Crystal & Space group & System & Method & Remark & Result & expt. \\
\hline
AuSr₂O₂Cl & R3̄m, No. 166 & - & DFT (PBEsol) & doubtful & hole mass (harmonic mean over directions) 5.659 m_e & - \\
Ta2Nb2AsBi3 & Pmm2 & - & PET-OMat-S (machine-learned potential) & - & bulk modulus 121 GPa & - \\
ordered Mg₀.₂₅Zn₀.₇₅Te & P4̄3m, No. 215 & +1.5% biaxial strain in the (110) plane & DFT (PBEsol) & - & calculated band gap 1.1 eV & unstrained Mg0.25Zn0.75Te (alloy, F-43m): band gap 2.4 eV (UV-vis-NIR transmittance) \\
InTlCaBr₄ & Cm, No. 8 & - & PET-OMAD-S (machine-learned potential) & - & formation energy -1.4 eV/atom & - \\
WAu4 & R-3m & - & r2SCAN meta-GGA & - & density of states within about 0.2 eV of the Fermi level 0.488 states/eV per atom & - \\
ZnNiPtLa & R3m, No. 160 & - & HSE06 hybrid DFT & - & formation energy -0.7 eV/atom & - \\
Al₅Ru₃ & Pmm2, No. 25 & - & DFT (PBEsol) & - & lowest optical phonon at the zone centre (negative if imaginary) 75.65 cm⁻¹ & - \\
YMnSi & P4/nmm & - & optB88-vdW & - & calculated band gap 0.0 eV & - \\
IrPdSi & F-43m & - & PBEsol+DMFT & - & largest lasting moment of a d shell in the paramagnet 0.012 μB; largest instantaneous moment of a d shell 0.784 μB; mass enhancement of the quasiparticles 1.010 & - \\
In₂Pt₂CdAl & P4̄m2, No. 115 & on the lattice of MgCdPt2In2 & r2SCAN+SOC & - & density of states within about 0.2 eV of the Fermi level 0.370 states/eV per atom & - \\
ordered CdS₀.₇₅Te₀.₂₅ & P4̄m2, No. 115 & - & SCAN & - & calculated smallest direct gap 0.854 eV & - \\
ScPt6In & P4/mmm & - & DFT (PBEsol) & - & bulk modulus 228 GPa & - \\
Al2SiO5 & Cmcm & on the lattice of Al2TiO5 & r2SCAN+D3(BJ) & - & static dielectric constant 22 & unstrained Al2SiO5 (sillimanite, Pnma): static permittivity 9.3 \\
SnAuAs & P3m1, No. 156 & - & PET-OMAD-S (machine-learned potential) & - & shear modulus (Hill average) 21.72 GPa; Young's modulus (Hill average) 59.60 GPa; elastic constant C11 99.72 GPa; elastic constant C12 57.00 GPa; elastic constant C13 71.73 GPa; elastic constant C33 104.8 GPa & - \\
TaNb5 & C2/m & - & DFT (PBEsol) & - & elastic Debye temperature 250.9 K & - \\
GaAgP₂S₆ & C2, No. 5 & - & DFT-LDA & - & mean electron effective mass 0.30 m_e & - \\